First-principles data

Crystal  Symmetry  System  Theory  Remark  Result  expt.
tetragonal Zr₃Pt₅  #123  Ti_Zr (14-fold site), 1 of 12 replaced  r²SCAN  -  lattice constant a 3.485 Å; lattice constant c 11.60 Å; mean distance from the doped site to its 14 nearest neighbours 3.010 Å; change in volume per atom -1.002 %  -
orthorhombic Al₃BP₃As  #25  Sn_P (next to 2 Al and 2 B), 1 of 12 replaced  SevenNet-l3i5 (machine-learned potential)  -  substitution energy 1.42 eV  -
α-cristobalite SiO₂  #92  -  RS-DDH  -  theoretical widest gap near the Fermi level 10.13 eV; theoretical gap between filled and empty levels 10.13 eV  SiO2 (phase not stated): band gap 9.0 eV (300 K)
monoclinic W₄Mo₃  #12  Vac_W[0] (next to 4 Mo and 4 W), Mo-rich case, periodic cell with 28 atoms  GGA-PBEsol  -  formation energy 3.32 eV  -
Ca2ScPt4Si3  C222  -  MS0  doubtful: the average over energy may be far from the value at the Fermi level itself, and can even change the other way  density of states within about 0.4 eV of the Fermi level 0.524 states/eV per atom  -
EuNiGe3  I4mm  (100) surface, 8.6 Å film  HSE  -  work function 4.21 eV  -
orthorhombic GdVO₃  -  (1 0 0)-oriented surface, film thickness 5.6 Å  MACE-MPA-0 (machine-learned potential)  not the ground state  surface energy 1.32 J/m²  -
PrCd2  P6/mmm  (10-10) surface, 8.8 Å film  LDA (VWN)  -  density of states within about 0.2 eV of the Fermi level 3.936 states/eV per atom; spin polarisation near the Fermi level 74.52 %; largest spin moment on one atom 2.433 μB  -
trigonal PbClI  #156  free-standing 2D crystal, 4 monolayers  vdW-DF-cx  -  cleavage energy 0.28 J/m²  -
tetragonal Ti₄Nb₃  #139  -  GGA-PBEsol  -  density of states within about 0.2 eV of the Fermi level 1.765 states/eV per atom  -
monoclinic AgRhF₄  #15  Vac_Ag[0], relative to the pure elements, supercell of 24 atoms  SevenNet-l3i5 (machine-learned potential)  doubtful: it relaxed to a cell whose proportions differ from the given one's by over 8%  formation energy 0.56 eV  -
rhombohedral SiGe  #146  Co_Si (site 3 of 4), 1 of 24 replaced  AM05  doubtful: it includes the strain energy of another functional's geometry  substitution energy 1.50 eV  -
Ca₆Pd₅Ag  -  (010) slab, approximately 15 Å thick, {110} in cubic notation  GGA-PBEsol  doubtful  density of states within about 0.2 eV of the Fermi level 0.337 states/eV per atom  -
Cu2Al2TeSeS2  P1  -  r²SCAN  -  formation energy -0.75 eV per atom  -
monoclinic SnPSe₃  #7  Si_P (site 1 of 2), 1 of 8 replaced  GGA-PBEsol  -  lattice constant a 6.799 Å; lattice constant b 7.631 Å; lattice constant c 11.51 Å; mean distance from the doped site to its 4 nearest neighbours 2.256 Å; change in volume per atom -0.710 %  -
orthorhombic Sr₃Mg₄Au₄  #71  Mg_Au[0] (8-fold site), supercell of 33 atoms  TASK  -  density of states within about 0.4 eV of the Fermi level 0.455 states/eV per atom  -
tetragonal Zr₄PdPt₃In₈  #139  -  GGA-PBEsol  -  bulk modulus 124 GPa  -
3R-NbSe2  R3m  -  r2SCAN+D3(BJ)  -  lattice constant a 3.456 Å; lattice constant c 19.12 Å; density 6.320 g/cm³; mean distance to the nearest neighbour 2.596 Å; mean distance from Nb to its 6 nearest neighbours 2.597 Å  a = 3.45, c = 18.88 Å (3R, phase reported at Nb excess x about 0.11); NbSe2 (P63/mmc): density 6.3 g/cm³
monoclinic Y₂Sc₄InN₇  #12  Vac_Sc[0] (site 1 of 2), relative to the pure elements, supercell of 42 atoms  BEEF-vdW  doubtful: it includes the strain energy of another functional's geometry  formation energy 8.89 eV  -
rhombohedral CsBiSTe  #160  Vac_Cs[0], supercell of 28 atoms  vdW-DF2  -  theoretical widest gap near the Fermi level 1.137 eV; theoretical gap between filled and empty levels 0.000 eV  -
trigonal La₃GeS₂  #164  (11-20)-oriented surface, film thickness 6.4 Å  r2SCAN+SOC  doubtful: it includes the strain energy of another functional's geometry  surface energy 1.15 J/m²  -
monoclinic Sc₆AsP₂Sb₃  #12  Vac_Sb[0] (site 1 of 2), relative to the pure elements, supercell of 36 atoms  HSE  doubtful: it includes the strain energy of another functional's geometry  formation energy 2.71 eV  -
cubic WPd₁₂  #204  (0 0 1)-oriented surface, film thickness 11.0 Å  r2SCAN+SOC  -  density of states within about 0.2 eV of the Fermi level 0.942 states/eV per atom  -
wolframite-type MgMoO₄  -  Si_Mg, 12.5% Si substitution  DD-r2SCANH  doubtful  theoretical widest gap near the Fermi level 2.418 eV  MgMoO4 (C2/m): optical gap 4.97 eV (the energy at which the edge's Urbach tails converge, from 100 to 500 K, by optical absorption, on a single crystal)
monoclinic Sb₃AsSe₆  #11  free-standing 2D crystal, 2 monolayers  vdW-DF2  -  ionization potential 5.15 eV  -
cubic Ca₆TiO₈  #225  N_O (5-fold site), 6.25% N substitution  r²SCAN  doubtful: two programs disagree under PBEsol  largest spin moment on one atom 0.509 μB  -
monoclinic Ru₃Co₂Ni₂  #8  (0 1 0)-oriented surface, film thickness 6.4 Å  GGA-PBEsol  -  net magnetic moment 0.42 μB per atom  -
monoclinic InGaSe₂  #12  -  rev-vdW-DF2  -  formation energy -0.50 eV per atom  -
orthorhombic Ba₂Pt₄Ga₃Sb  #21  Sb_Pt[0] (site 1 of 3), relative to the pure elements, supercell of 30 atoms  rMS-RPBEl  doubtful: it includes the strain energy of another functional's geometry  formation energy 0.72 eV  -
Bi2SSe2  Pnma  -  HSE  -  volume 28.1 Å³ per atom  -
tetragonal Rb₂PBr₅  #107  -  GGA-PBEsol  -  elastic constant C33 18.32 GPa; elastic constant C44 8.32 GPa; Poisson's ratio (Hill average) 0.261; longitudinal speed of sound in a polycrystal 2.384 km/s; transverse speed of sound in a polycrystal 1.356 km/s; elastic Debye temperature 137.9 K  -
monoclinic Mg₂AsPO₇  #8  -  HSE  -  theoretical widest gap near the Fermi level 6.247 eV; theoretical gap between filled and empty levels 6.247 eV  -